Simulation summary

When Y12TlSn3 (P4/mmm) is calculated with r²SCAN, the V/N is 28.3 Å³/atom.
When C4H4N8O2 (P2_1/c) (3 GPa) is calculated with HSE06+D3(BJ), the V/N is 8.9 Å³/atom. As measured, C4H4N8O2 (P21/c) at ambient pressure has a volume of 10.03 Å³/atom (153 K, diffraction).